## CsRb2KH4 (P4/mmm)
MS1 results
remark: doubtful: the cell and its end members may not have kept one structure
E_mix (ref. Rb3KH4 and Cs3KH4, both Pm-3m): 7.934 meV atom⁻¹

## NaSrGaF6 (P312)
PET-MAD-S 1.6 (machine-learned potential) results
E_f: -3.42 eV/atom

## MoGeSi (No. 43)
PET-OMAD-S (machine-learned potential) results
E_f: -0.34 eV/atom

## Li2CuAs (No. 216)
r2SCAN meta-GGA results
cell length a: 5.931 Å
crystal density: 4.849 g/cm3
nearest-neighbor distance averaged over all atoms: 2.568 Å

## CsMgCl3 (Pm-3m), on the lattice of CsCdCl3
HSE06 hybrid DFT results
nearest-neighbor distance averaged over all atoms: 2.862 Å
⟨d⟩ from the Mg site to its 6 NNs: 2.643 Å

## TaNb5As2P4 (No. 44), biaxially strained by -1% in the (001) plane
PET-OMAD-S (machine-learned potential) results
remark: without LO-TO splitting
ω_max(Γ): 383 cm-1

## SnCdSe2 (No. 59)
r2SCAN+rVV10 results
median photon energy of the optical transitions: 2.787 eV

## Zn5S3Te2 (R3m)
GAM results
average volume per atom: 24.8 Å3/atom

## Cs2CaCd2S4 (No. 12)
r2SCAN meta-GGA results
minimum optical phonon frequency ω_min at the Γ point (imaginary modes negative): 40.86 cm-1
relative permittivity εr (electronic contribution, averaged over directions): 4.252
direction-averaged n(0): 2.062

## Hf2Mo (No. 123)
HSE06 hybrid DFT results
average volume per atom: 19.8 Å3/atom

## Ba2IrZnO6 (Fm-3m), -2% biaxial strain in the (001) plane
DFT (PBEsol) results
remark: not the ground state
magnetization M: 0.26 μB/atom

## wurtzite CdS
WC results
computed band gap Eg: 1.01 eV
lab value: band gap 2.4 eV (bulk)

## ordered Sc0.25Al0.75N (No. 38), pressurized to 4 GPa
DFT-LDA results
average volume per atom: 10.9 Å3/atom

## InGeO3 (No. 162)
r2SCAN+D3(BJ)-ATM results
average electron effective mass: 0.26 m_0

## Li2PbGeS4 (I-42m)
HSE06+BSE results
589 nm refractive index with excitonic contributions included: 3.120

## Au2Al (No. 140), lattice fixed to that of Au2In
DFT-LDA results
computed band gap Eg: 0.00 eV
lab value: unstrained Au2Al (phase not stated): band gap 0 eV (metallic, no gap)

## NbVC (No. 129)
DFT (PBEsol) results
basal-plane resistivity scaling figure of merit (ρ0λ): 9.287 10⁻¹⁶ Ω m²
ρ × λ parallel to the c axis: 16.46 10⁻¹⁶ Ω m²
Voigt-Reuss-Hill Poisson ratio ν_VRH: 0.245
longitudinal sound speed in the polycrystalline material: 8.006 km s⁻¹
shear sound speed (polycrystalline): 4.650 km s⁻¹
Debye temperature from elastic constants: 671.9 K

## HfMoZrCN2 (No. 63), pressurized to 16 GPa
optB88-vdW results
DOS near EF (about ±0.4 eV): 0.515 states/eV per atom

## WRh2Cu (No. 139)
HISS results
remark: without LO-TO splitting
ω_max(Γ): 253 cm-1

## LiAgGa2Te4 (I-4)
DFT (PBEsol) results
crystal density: 5.378 g/cm3
nearest-neighbor distance averaged over all atoms: 2.653 Å
cell length a: 6.283 Å
c: 11.96 Å
avg. distance from Li to its 4 NNs: 2.710 Å
avg. distance from Ag to its 4 NNs: 2.744 Å

## Ta6O (C2/m), +1.2% biaxial strain in the (001) plane
HSE12s+SOC results
DOS near EF (about ±0.2 eV): 0.427 states/eV per atom
elastic strain energy: 5.003 meV atom⁻¹
average in-plane normal stress (+ tensile, − compressive): 4.114 GPa

## W2V2CN3 (Cmmm)
r2SCAN meta-GGA results
crystal density: 11.37 g/cm3
nearest-neighbor distance averaged over all atoms: 2.083 Å
cell length a: 6.010 Å
b-axis lattice constant: 8.434 Å
c: 3.018 Å
⟨d⟩ from the W site to its 6 NNs: 2.123 Å

## Mo2CGe (No. 160), lattice fixed to that of V2CGe
HSE06 hybrid DFT results
computed band gap Eg: 0.00 eV

## MnFe2Al3 (No. 65)
HISS results
DOS near EF (about ±0.4 eV): 0.274 states/eV per atom
maximum spin magnetic moment on a single atom: 3.942 μB

## CsRbSn2O3 (R-3m), at 1.5 GPa
r2SCAN+rVV10 results
computed Eg^dir: 1.113 eV

## LiAgGeO3 (No. 19)
PBEsol+D3(BJ) results
remark: doubtful: it includes the strain energy of another functional's geometry
E_mix (ref. Ag2GeO3 and Li2GeO3, both P212121): -11.16 meV atom⁻¹

## Ca6ZrSe8 (No. 225), biaxially strained by +1.2% in the (111) plane
PET-OMat-S (machine-learned potential) results
elastic strain energy: 1.957 meV atom⁻¹
average in-plane normal stress (+ tensile, − compressive): 0.923 GPa

## Ag3PS4 (No. 215), biaxially strained by +1% in the (111) plane
HSE06 hybrid DFT results
average volume per atom: 22.4 Å3/atom
lab value: unstrained Ag3PS4 (Pmn21): volume 21.32 Å³/atom (diffraction)

## Mg2GaBiO6 (No. 146), biaxially strained by -3% in the (10-10) plane
SevenNet-l3i5 (machine-learned potential) results
average volume per atom: 11.1 Å3/atom

## Hf2RuRh (P4/mmm)
DFT-LDA results
average volume per atom: 16.2 Å3/atom

## Ti3Co2Cu (P4/mmm)
DFT (PBEsol) results
remark: without LO-TO splitting
ω_max(Γ): 288 cm-1

## Ti2CuPdGa2 (P-6m2)
r2SCAN meta-GGA results
E_f: -0.50 eV/atom